First-principles data

compound	symmetry	system	theory	V/N [Å³ per atom]	measured
TaNbC₂	P4/mmm	-	GGA-PBE	11.2	-
In₂AsP	P2₁/m	-	GGA-PBE	28.4	-
GeSi₆C₇	R3m	-	SevenNet-0+D3(BJ) (machine-learned potential)	10.5	-
CoAl₅	P2/m	-	GGA-PBE	14.7	-
WC	R3m	-1.2% biaxial strain in the (0001) plane	rev-vdW-DF2	10.3	unstrained WC (P-6m2): volume 10.32 Å³/atom (diffraction)
TiCuAl₂	Imm2	-	PET-OMat-S (machine-learned potential)	15.1	-
BaTiO₃ (BTO)	I4/m	-	PET-OMat-S (machine-learned potential)	15.9	BaTiO3 (R3m): volume 12.85 Å³/atom (diffraction)
cubic PbTiO3	Pm-3m	at 5 GPa	MACE-MPA-0+D3(BJ) (machine-learned potential)	12.0	PbTiO3 (P4mm) at ambient pressure: volume 12.63 Å³/atom (diffraction)
SnZrS₂	R-3m	at 2 GPa	LDA	20.5	-
Mg₂SnGeO₆	R3	-	rigid-ion Morse (force field)	10.7	-
cubic Laves phase NaAu₂	-	at 7.5 GPa	GGA-PBEsol	18.7	NaAu2 (Fd-3m) at ambient pressure: volume 20.16 Å³/atom (diffraction)
α-tin	Fd-3m	-	GGA-PBEsol	34.9	volume 34.19 Å³/atom (diffraction)
Cs2AgInCl6 double perovskite	Fm-3m	-	GGA-PBEsol	28.0	volume 28.68 Å³/atom (213 K, diffraction)
Zr₃Nb₂O₁₀	C2/m	-	GGA-PBEsol	10.5	-
Al4PAs3	I-42m	-	GFN1-xTB (tight binding)	21.5	-
CaSrTa₂O₆	P4/mmm	-	r²SCAN	12.9	-
NaLaTi₂O₆ (sodium lanthanum titanate)	Imm2	-	r²SCAN	11.5	-
Ge (germanium)	-	-	r²SCAN	22.9	volume 22.63 Å³/atom (diffraction)
CuSn₂SbCl₈	P4mm	-	LDA	24.7	-
HfZr₂CN₂	C2	C2 order with 56% unlike pairs	PET-OMAD-S (machine-learned potential)	12.0	-
Pt₂ZnCoO₄	P2/m	-	GGA-PBEsol	10.6	-
Ti₄NbN₅	C2/m	-1% uniaxial strain along [100]	PET-OMAD-S (machine-learned potential)	9.5	-
CuPt-ordered InAlP2	R3m	-	r²SCAN	23.0	-
Ge₃C	P-4m2	-	GFN1-xTB (tight binding)	18.3	-
CoNiIn₂	P4/mmm	-	LDA	14.4	-
Sr2AlNbO6	P4/mmm	-1% biaxial strain in the (100) plane	rSCAN	12.0	-
SnPb₄SSe₄	I4mm	-0.5% uniaxial strain along [100]	rev-vdW-DF2	28.4	-
Sn₅Ge₃	P-43m	-2.4% biaxial strain in the (001) plane	GGA-PBE	31.1	-
PbSnCl₄	R-3m	-	rev-vdW-DF2	30.0	-
FeIr₃Ni₂	P3m1	-	RPBE	13.1	-
TiAl₂	Cmcm	-	GGA-PBEsol	15.8	TiAl2 (Cmmm): volume 16.09 Å³/atom (diffraction)
half-Heusler lanthanum platinum bismuthide	F-43m	-	RPBE+U	28.9	-